Computed values

compound & space group & system & functional & remark & VBM depth below vacuum [eV] & expt. \\
\hline
Ag4SeTe & Pc & (010) surface, 4.3 Å film & SCAN & - & 5.24 & - \\
titanium dioxide (TiO$_{2}$) & No. 62 & (001)-oriented surface, 18.0 Å film & optB86b-vdW & - & 6.76 & TiO2 (P42/mnm): ionisation energy = 7.57 eV (single crystal, (001) face, UPS work function plus XPS valence-band edge) \\
lutetium tantalate (LuTaO$_{4}$) & No. 13 & (001)-oriented surface, 5.2 Å film & DFT-PBE & - & 6.73 & - \\
PtPdSe$_{2}$S$_{2}$ & No. 7 & two-dimensional structure, 2 layers & rev-vdW-DF2 & - & 5.26 & - \\
Al$_{5}$P$_{3}$As$_{2}$(11$\bar{2}$0) surface & No. 160 & 3.9 Å film & HSEsol & - & 6.38 & - \\
SnPtS$_{4}$(110) surface & No. 74 & 10.2 Å film & PBE0@PBE & - & 6.84 & - \\
Al$_{3}$InAsSb$_{3}$(11$\bar{2}$0) surface & No. 160 & 13.0 Å film & HSEsol & - & 5.08 & - \\
potassium chloride (KCl) & - & (110) thin film, about 8 Å thick & DFT-r2SCAN & - & 5.83 & - \\
GeSiO$_{4}$(010) surface & No. 65 & 9.2 Å film & DFT (LDA) & - & 7.83 & - \\
SnGeS2 & Pmc21 & sheet, 1 layer & DFT-PBEsol & doubtful & 5.11 & - \\
Bi2Te2S & - & sheet & PBE+D3(BJ) & - & 5.69 & - \\
chalcopyrite silver gallium sulfide(110) surface & - & 6.1 Å film & rev-vdW-DF2 & - & 6.19 & - \\
silica (SiO$_{2}$) & No. 33 & (100)-oriented surface, 10.2 Å film & DFT-r2SCAN & - & 7.17 & SiO2 (amorphous): ionisation energy = 9.4 eV \\
In3AlGa2Se6 & - & sheet & DFT-PBE & doubtful & 5.73 & - \\
WMoTe$_{4}$ & No. 59 & two-dimensional structure, 1 layer & DFT-r2SCAN & - & 4.90 & - \\
Bi$_{2}$Sb$_{4}$Te$_{9}$ & No. 12 & two-dimensional structure, 2 layers & PBE+D3(BJ) & - & 4.77 & - \\
CdSb-type zinc monoarsenide(100) surface & - & 8.6 Å film & DFT-PBE & - & 5.02 & - \\
alpha-rubidium tetrafluoroaluminate(100) surface & No. 127 & 5.2 Å film & DFT-PBE & - & 7.42 & - \\
SnScSbTe$_{4}$ & - & two-dimensional structure & DFT-HSE06 & doubtful: the step to a band edge, which was taken from another method's bands, may not hold here & 4.27 & - \\
Si$_{4}$C(11$\bar{2}$0) surface & No. 160 & 3.5 Å film & DFT-PBEsol & - & 5.03 & - \\
rock-salt MgS & Fm-3m & (110) surface, 5.5 Å film & HSE06@PBE & - & 5.37 & - \\
indium disilicate (In$_{2}$Si$_{2}$O$_{7}$) & No. 12 & (110)-oriented surface, 10.5 Å film & PBE+D3 & - & 7.11 & - \\
SrCu$_{2}$S$_{2}$(101) surface & No. 139 & 10.7 Å film & r2SCAN0 & - & 5.63 & - \\
Zr2SnPtS8 & C2/m & sheet, 2 layers & PBE+D3(BJ) & - & 6.39 & - \\
Al$_{2}$AsSb(11$\bar{2}$0) surface & No. 160 & 10.5 Å film & DFT-PBE & - & 4.97 & - \\
Rb2SnF6 & P-3m1 & (10-10) surface, 10.7 Å film & DFT-PBEsol & - & 7.16 & - \\
CdHgSTe & R3m & (11-20) surface, 8.7 Å film & DFT (LDA) & - & 5.58 & - \\
ScAlN2 & P-6m2 & (11-20) surface, 3.5 Å film & DFT-PBE & - & 3.64 & - \\
SnGeO$_{4}$(010) surface & No. 65 & 13.1 Å film & PBE0@PBE & - & 9.19 & - \\
alpha-LiGaO2 & R-3m & (11-20) surface, 8.7 Å film & WC & - & 6.00 & - \\
In3PAs2 & I-4m2 & (100) surface, 4.3 Å film & rev-vdW-DF2 & - & 5.11 & - \\
YSc$_{4}$N$_{5}$(100) surface & No. 12 & 18.6 Å film & DFT-PBE & - & 3.50 & - \\